Compound  Symmetry  System  measured  Functional  Remark  Result
WN2  P-6m2  -  WN2 (hexagonal): density = 7700 kg/m³  r²SCAN  -  a-axis lattice constant 2.910 Å; unit-cell edge length c 3.893 Å; calculated density 12.32 g/cc; average nearest-neighbor distance 1.640 Å; average nearest-neighbor distance around W (CN = 6) 2.087 Å
Li4CdN2  R-3m  -  -  HSE06  -  computed smallest valence-to-conduction band gap at the same k-point 2.431 eV
ScRh$_3$B$_2$  No. 191  -  -  r2SCAN+SOC  -  volume per atom 13 Å³/atom
Ti2HfN3  Immm  on the lattice of Ti2NbN3  -  r2SCAN+D3(BJ)-ATM  -  density of electronic states g(E) within roughly 0.2 eV on either side of the Fermi level 0.383 states/eV per atom
Cs2TiF4Cl2  C2/m  at 1 GPa  -  HSE06  without LO-TO splitting  highest-frequency Γ mode without LO–TO splitting 597 cm^-1
CsCl-type RuAl  -  -2.4% strain applied along the [001] axis  unstrained RuAl (Pm-3m): volume = 13.39 Å³/atom (diffraction)  r²SCAN  -  volume per atom 13 Å³/atom
TlHHfF$_6$  No. 1  -  -  DD-r2SCANH  -  computed band gap 9.3 eV
ordered In$_{0.25}$Al$_{0.75}$N  No. 160  -  -  r2SCAN+D3(BJ)  without LO-TO splitting  highest-frequency Γ mode without LO–TO splitting 854 cm^-1
ordered Hg$_{0.5}$Zn$_{0.5}$S  No. 33  (001) in-plane biaxial strain of +2%  -  Stillinger-Weber (force field)  -  volume per atom 23 Å³/atom
TaS$_2$H  No. 160  -  -  rVV10  -  E$_f$ -0.9 eV atom⁻¹
Pb$_2$Zn$_3$S$_3$Se$_2$  No. 160  -  -  PBEsol  -  electron effective mass 0.70 m_0
Ta$_3$Nb$_3$As$_3$Sb$_2$P  No. 5  -  -  r²SCAN  -  a-axis lattice constant 4.993 Å; lattice parameter b 11.88 Å; unit-cell edge length c 7.854 Å; calculated density 9.905 g/cc; average nearest-neighbor distance 2.612 Å; lattice angle β of the conventional cell 108.2 degrees
VNb$_5$N$_6$  No. 189  -  -  r2SCAN+D3(BJ)  -  density of electronic states g(E) within roughly 0.4 eV on either side of the Fermi level 0.219 states/eV per atom
Pd3AuInSn  P3m1  -  -  N12  -  volume per atom 17 Å³/atom
In$_2$SnSe$_5$  No. 1  -  -  PBEsol  doubtful  static k value 13
Mg$_2$Ge$_3$S$_3$Se$_2$  No. 166  -  -  HSE06  -  computed band gap 1.1 eV